Simulation summary

compound & space group & case & functional & remark & result & measured \\
\hline
tetragonal GaCo$_2$Y$_3$ & P4/mmm & -2.25% isotropic strain within the (001) plane & SevenNet-l3i5 (machine-learned potential) & - & total energy per atom referenced to zero strain 6.842 meV/atom; average of the two in-plane principal stresses (tension taken as positive) -2.394 GPa & - \\
MoIr2Ga & P4/mmm & - & GGA-PBEsol & - & lowest zone-center optical phonon frequency (negative if imaginary) 100.8 cm^-1; phonon-limited in-plane resistivity ρ$_{ab}$ at room temperature 12.09 μΩ cm; phonon resistivity ρ$_{ph}$ parallel to c at room temperature 9.892 μΩ cm; total EPC strength λ 0.489; electron mean free path λ (300 K) 12.56 nm & - \\
CaLiZrIn & F-43m & - & r²SCAN & - & lowest zone-center optical phonon frequency (negative if imaginary) 124.3 cm^-1 & - \\
cubic PtMoTi$_2$ & Fm$\bar{3}$m & lattice fixed to that of Hf$_2$MoPt & SevenNet-l3i5 (machine-learned potential) & - & lowest zone-center optical phonon frequency (negative if imaginary) -27.77 cm^-1 & - \\
monoclinic SnHgAg$_2$STe$_3$ & Cm & P = 4 GPa & CAM-B3LYP+SOC & - & theoretical E$_g$ 2.7 eV & - \\
orthorhombic MoTa$_2$Ti & Immm & - & GGA-PBEsol & - & V/N 17 A^3/atom & - \\
trigonal Zn$_2$Cu$_2$Ca$_3$P$_4$ & P$\bar{3}$m1 & ε_[0001] = -4.5%, uniaxial & GGA-PBEsol & - & V/N 18 A^3/atom & unstrained Zn2Cu2Ca3P4 (P-3m1): volume 18.71 Å³/atom (diffraction) \\
Nb5V2 & R-3m & - & PET-OMAD-S (machine-learned potential) & - & ΔE$_f$ 0.0 eV per atom & - \\
orthorhombic AgW$_5$ & Cmmm & +1% isotropic strain within the (001) plane & HSE & without LO-TO splitting & highest phonon wavenumber at q = 0 (without LO–TO splitting) 209 cm^-1 & - \\
CoRh2Pt & I-4m2 & - & WC & - & net spin moment 0.6 Bohr magnetons per atom & - \\
MgCd3O4 & P-43m & -0.75% uniaxial strain along [110] & MACE-MPA-0+D3(BJ) (machine-learned potential) & - & V/N 15 A^3/atom & - \\
MgSc2Sn & P4/mmm & - & r²SCAN & without LO-TO splitting & highest phonon wavenumber at q = 0 (without LO–TO splitting) 276 cm^-1 & - \\
trigonal Ti$_3$C$_2$N & P$\bar{3}$m1 & - & GFN1-xTB (tight binding) & - & lowest zone-center optical phonon frequency (negative if imaginary) 141.7 cm^-1 & - \\
CaRh2Zn2B & P4/mmm & - & vdW-DF-cx & - & ΔE$_f$ -0.5 eV per atom & - \\
hexagonal Nb$_3$Ta$_4$ & P6/mmm & -3.6% isotropic strain within the (0001) plane & GGA-PBEsol & - & lowest zone-center optical phonon frequency (negative if imaginary) 93.16 cm^-1 & - \\
tetragonal Rb$_2$SeCl$_4$IBr & I4mm & shear strain of +0.75% between the [100] and [001] directions & GGA-PBEsol & - & theoretical min. direct gap 1.969 eV & - \\